DFT results

compound	space group	case	theory	remark	result	measured
Pd4CuAgSn2	P4/nmm, no. 129	at 4 GPa	DFT-PBEsol	-	atomic volume 15 Å3/atom	-
KMoOsO6	P-31m, no. 162	-	CHGNet 0.3.0 (machine-learned potential)	-	atomic volume 16 Å3/atom	-
C15 NbCo2	Fd-3m	-3.6% uniaxial strain along [111]	DFT (LDA)	-	theoretical Eg 0.0 eV	unstrained NbCo2 (MgCu2 type, Fd-3m): band gap = 0 eV (a metal, no gap)
C22H12S2	P2_1, no. 4	-	r2SCAN+D3(BJ)	-	theoretical Eg 1.6 eV	-
rutile MgF2	P4_2/mnm, no. 136	biaxially strained by +3% in the (110) plane	DFT-PBEsol	-	atomic volume 12 Å3/atom	unstrained MgF2 (P42/mnm): volume = 10.87 Å³/atom (diffraction)
Na3CaYSe4	P-43m, no. 215	-	DFT (r2SCAN)	doubtful: it includes the strain energy of another functional's geometry	E_form -1.5 eV atom⁻¹	-
URh2Sn2	I4/mmm	-	hybrid DFT (HSE06)	not the ground state	theoretical Eg 0.0 eV	-
In3Al2P5	R-3m	-	vdW-DF3-opt1	-	theoretical Eg 0.0 eV	In3Al2P5 (alloy, P63mc): band gap = 2.23 eV (nanostructure, 300 K, photoluminescence)
TaNbN2	P-3m1	+1.5% biaxial strain in the (11-20) plane	DFT-PBEsol	-	atomic volume 11 Å3/atom	-
Fe4Sb5O13	P-1, no. 2	keeping the Fe4As5O13 lattice	DFT-PBEsol	-	mean density of states in a window of roughly ±0.4 eV centred on EF 0.368 states/eV per atom; spin polarization P close to the Fermi level -52.98 %; maximum local spin moment 3.770 μB	-
ScCu2Zn	Pm-3m	-	PET-OMAD-S (machine-learned potential)	-	isotropic aggregate VS 2.313 km/s; elastic-constant Debye temperature TD 318.3 K	-
Hf5Al2N3	R-3m, no. 166	uniaxially strained by +1% along [11-20], zero transverse strain	hybrid DFT (HSE06)	-	mean density of states in a window of roughly ±0.2 eV centred on EF 0.267 states/eV per atom	-